Computed values

Task: estimate the r2SCAN result for InTa3N6 (space group Ibca).
Answer: crystal density 10.20 g cm⁻³, energy above the lowest-energy combination of other phases 117 meV/atom and energy of cohesion 6.42 eV/atom

Q: What does r²SCAN+rVV10 give for PbSn3Se4 (space group Pm-3m)?
A: The magnetic moment per atom is 0.0 μB/atom.

Q: What does r²SCANh give for Na2UO4 (space group Fd-3m)?
A: The V/N is 15 Å³/atom.
Experiment gives Na2UO4 (Pccn) a volume of 14.49 Å³/atom (diffraction).

Task: estimate the r²SCAN+rVV10 result for CuCF6 (space group P21).
Answer: calculated Eg 1.5 eV

Task: estimate the r2SCAN result for Cu2RuO3 (space group C2/m).
Answer: calculated Eg 0.0 eV

Q: What does r2SCAN give for Ru3Pt3Ga (space group P63/m)?
A: The formation energy from the elements is -0.1 eV/atom.

Q: What does r²SCAN+U+rVV10 give for Cu3PtO4 (space group Pmna)?
A: The formation energy from the elements is -0.8 eV/atom.

Task: estimate the HSE06 result for MnFeF6 (space group P-3).
Answer: formation energy from the elements -2.7 eV/atom

Q: What does r²SCAN+U give for TiGeO2 (space group Pmma)?
A: The crystal density is 4.51 g cm⁻³, the energy above the lowest-energy combination of other phases is 186 meV/atom and the density of states at the Fermi energy is 0.18 per eV per atom.

Task: estimate the r²SCAN+rVV10 result for NdAlBi2 (space group P-1).
Answer: crystal density 8.72 g cm⁻³ and density of states at the Fermi energy 0.352 per eV per atom

Q: What does r2SCAN give for Lu3InC (space group Cmcm)?
A: The crystal density is 9.89 g cm⁻³, the energy above the lowest-energy combination of other phases is 134 meV/atom, the energy of cohesion is 5.17 eV/atom and the density of states at the Fermi energy is 0.24 per eV per atom.

Task: estimate the r²SCAN+U result for NaVF3 (space group Pnma).
Answer: crystal density 3.57 g cm⁻³ and energy above the lowest-energy combination of other phases -11 meV/atom

Q: What does r²SCAN+rVV10 give for Tl4Ag2Hg5Te8 (space group P-1)?
A: The crystal density is 8.65 g cm⁻³, the energy above the lowest-energy combination of other phases is 24 meV/atom and the energy of cohesion is 2.28 eV/atom.

Task: estimate the r2SCAN result for Sr3YFe4Sn12 (space group Pm-3n).
Answer: site magnetic moment (max.) 2.48 μB, volume magnetization μ0M 0.00 T, absolute spin polarisation at the Fermi level 0.00 % and energetic preference for ferromagnetism over the lowest-lying alternative ordering -18 meV per magnetic atom

Task: estimate the r2SCAN result for ScTaB4 (space group Immm).
Answer: calculated Eg 0.0 eV

Task: estimate the r²SCAN+U result for BiCrO3 (space group Pnma).
Answer: shear modulus G 88 GPa and Young's modulus E 228 GPa